Simulation summary

Task: estimate the PET-OMAD-S (machine-learned potential) result for Mg2Nb2O7 (C2/m).
Answer: volume 13.5 Å³/atom

Task: estimate the PET-OMAD-S (machine-learned potential) result for YScCTe (P-6m2).
Answer: volume 19.6 Å³/atom

Task: estimate the r2SCAN result for zinc telluride (R3m).
Answer: volume 28.6 Å³/atom
Experiment gives ZnTe (F-43m) a volume of 28.22 Å³/atom (diffraction).

Task: estimate the rVV10 result for tin monophosphide (C2/m).
Answer: volume 26.7 Å³/atom